HSE06 run on MgF2 (No. 205) finished: computed minimum direct energy gap = 9.39 eV; vs expt.: MgF2 (P42/mnm): band gap 12.2 eV
HSE06 run on LiNbO3 (No. 173) finished: high-frequency relative permittivity = 4.71, min. optical phonon freq. (Γ point) = 211 cm^-1, highest Γ-point phonon frequency including LO–TO splitting = 879 cm^-1; vs expt.: LiNbO3 (R3c): electronic permittivity 4.5 (single crystal, at 1060 nm, square of refractive index at 1.06 um)
r²SCAN run on Zr3WN6 (110) (No. 36) finished: ionisation energy = 5.4 eV
HSE06 run on AlSiSe (No. 166) finished: computed minimum direct energy gap = 2.32 eV
r2SCAN+U run on Ti2V3O10 (No. 31) (remark: the magnetic order is undecided) finished: maximum local magnetic moment = 0.82 μ_B, volume magnetization μ0M = 0.00 T, FM stabilisation energy against the most favourable competing order = 0.0 meV per magnetic atom
HSE06 run on HfNb2O7 (C2/c) finished: computed minimum direct energy gap = 4.60 eV, computed E_gap with SO coupling = 4.48 eV, density = 6.45 g/cc, decomposition energy (negative if stable) = 21 meV per atom
r2SCAN+U run on NiGe2SiO7 (P21) (remark: the magnetic order is undecided) finished: magnetization M = 0.2 μ_B/atom
r²SCAN run on AlB2-type TaB2 (P6/mmm), (11-22) surface finished: work function = 4.3 eV; vs expt.: TaB2 (P6/mmm): work function 4.09 eV (298 K)
r2SCAN with the coupling to phonons run on NbGe (No. 62), spin-orbit: if heavy finished: linear specific heat coefficient γel (r2SCAN, incl. any SOC correction) = 8.54 mJ/(mol K²)
HSE06 run on TiSnO3 (R3m) finished: computed band gap Eg = 2.7 eV; vs expt.: TiSnO3 (R-3): band gap 1.82 eV (powder, diffuse reflectance)
r²SCAN run on RbSn2P2 (No. 166) finished: signed spin polarisation of the current (majority +, minority −) = 0.00 %, ωp,min over all directions = 1.15 eV, maximum plasma frequency over all directions = 2.50 eV, ρλ product = 46.8 10⁻¹⁶ Ω m², resistivity × electron MFP, best axis = 35.9 10⁻¹⁶ Ω m², resistivity × electron MFP, worst axis = 117.6 10⁻¹⁶ Ω m²
HSE06 run on lenaite (AgFeS2), temperature: 300 (remark: without scattering by spins) finished: maximum directional lattice thermal conductivity κ_lat at T = 300 K (BTE with HSE06 force constants) = 1.74 W/m·K, average isotopically pure lattice thermal conductivity at 300 K (BTE, HSE06) = 1.65 W/m·K, lattice contribution to the a-axis thermal conductivity at 300 K (HSE06 + BTE) = 1.74 W/m·K, lattice thermal conductivity κb at 300 K from HSE06 BTE calculations = 1.74 W/m·K, κL along c at 300 K (HSE06, phonon BTE) = 1.46 W/m·K
r²SCAN run on Ca2RuPdH6 (Fm-3m) finished: magnetization M = 0.0 μ_B/atom
HSE06+D3 run on Ti3GeO8 (No. 115) finished: formation energy from the elements = -2.8 eV/atom
r²SCAN run on AgGaSi2P4 (110) (No. 82) (remark: may be polar) finished: surface formation energy = 0.9 J m⁻²
r2SCAN+rVV10 run on TaCr2 (311) (No. 227), spin-restricted finished: surface formation energy = 3.9 J m⁻²
r2SCAN+rVV10 run on Ra2ErPaO6 (No. 12) finished: formation energy from the elements = -3.7 eV/atom
r²SCAN run on BN (No. 194) finished: density = 2.21 g/cc, decomposition energy (negative if stable) = -1220 meV per atom, cohesive energy per atom = 6.87 eV/atom; vs expt.: density 2.3 g/cm³ (hexagonal), cohesive energy 6.6 eV per atom (hexagonal)
r2SCAN+rVV10 run on BaPtSe3 (No. 194) finished: formation energy from the elements = -1.1 eV/atom
HSE06 run on NaSi2P3 (Cmc21) finished: computed band gap Eg = 2.1 eV
r²SCAN run on BeGa2O4 (No. 148) finished: bulk modulus B0 = 160 GPa
r2SCAN+rVV10 run on AgGe2P3 (No. 44) finished: density = 4.63 g/cc, decomposition energy (negative if stable) = 42 meV per atom, cohesive energy per atom = 3.66 eV/atom
r²SCAN run on TiNbVB6 (P-6m2) (remark: the magnetic order is undecided) finished: maximum local magnetic moment = 0.56 μ_B, volume magnetization μ0M = 0.00 T, modulus of the electron spin polarization P(EF) = 0.00 %, FM stabilisation energy against the most favourable competing order = -1 meV per magnetic atom
the Bethe-Salpeter equation for an X-ray absorption spectrum (on r2SCAN's bands) run on XeF2 (I4/mmm) finished: BSE-calculated cross-section σ at the first peak of the fluorine K-edge NEXAFS spectrum = 2.65 Mb